First-principles data

* CsYSe4 (space group P4/nbm): r²SCAN+rVV10 magnetic moment per atom 0.00 Bohr magnetons per atom
* CsPbPSe4 (space group Pnma): r²SCAN+rVV10 enthalpy of formation -0.70 eV/atom
* hexagonal YGaO3 (space group P6_3cm): r²SCAN crystal density 5.58 g/cm^3, ΔE vs. competing phases 38 meV/atom, cohesive energy per atom 6.09 eV/atom
* Ag2ZnSiO4 (space group P2/c): r²SCAN average volume per atom 13.4 Å³ per atom [measured: Ag2ZnSiO4 (Pc): volume 12.98 Å³/atom (diffraction)]
* Li25Lu6Ir5 (space group Pmm2): r²SCAN enthalpy of formation -0.27 eV/atom
* Li24(PO3)(PO4)7 (space group Cm): HSE calculated E_gap 6.28 eV
* KHoTi2O6 (space group C2/m): a symmetry test for piezoelectricity largest ratio of the squared effective piezoelectric coefficient e31,f to the absolute permittivity 0.0 GPa, hydrostatic charge constant (dh) 0.0 pC/N, max. piezoelectric shear coefficient d_shear 0.0 pC/N, largest squared coupling factor of the thickness-shear mode 0.0 %
* ZrMoSb (space group I4/mmm): r²SCAN energy width of the hyperbolic regime 0.00 eV, chroma in the L*a*b* color space 3, CIE 1976 lightness (L*) 75, CIELAB red–green component -2, b* component in CIE L*a*b* color space -2, minimum principal-axis plasma energy ħω_p,min 1.85 eV